Computed values

[r2SCAN+rVV10] Ba2Mn2Zn2As2Te3 (No. 119): compression modulus = 48 GPa
[DFT (r2SCAN)] Co2NiAl4 (P4/mmm): compression modulus = 138 GPa
[r2SCAN+U] MnAlF7 (No. 5): compression modulus = 56 GPa
[DFT (r2SCAN)] olivine manganese orthogermanate: compression modulus = 122 GPa; vs expt.: bulk modulus 123 GPa (olivine, powder, 300 K, high-pressure synchrotron x-ray diffraction)
[DFT (r2SCAN)] Cr5S6 (No. 12): compression modulus = 82 GPa
[DFT (r2SCAN)] lithium hexafluoroaluminate (No. 12): compression modulus = 49 GPa
[DFT (r2SCAN)] Mn2GaGe (P4/mmm): compression modulus = 78 GPa
[DFT (r2SCAN)] Hf3W2Tc4Zn (No. 123): compression modulus = 214 GPa
[r2SCAN+U] Mn6CrO7 (No. 12): compression modulus = 153 GPa
[r2SCAN+rVV10] AgPSe (No. 62): compression modulus = 56 GPa
[DFT (r2SCAN)] HgNiO3 (No. 167): compression modulus = 175 GPa
[DFT (r2SCAN)] ZrTaN3 (No. 73): compression modulus = 258 GPa
[DFT (r2SCAN)] LiZn2ScS4 (P-3m1): compression modulus = 63 GPa
[r2SCAN+U] Ga2SnVO6 (No. 146): compression modulus = 204 GPa
[DFT (r2SCAN)] Pt2CoAl (P4/mmm): compression modulus = 213 GPa
[DFT (r2SCAN)] Mn2BiSb (No. 59): compression modulus = 50 GPa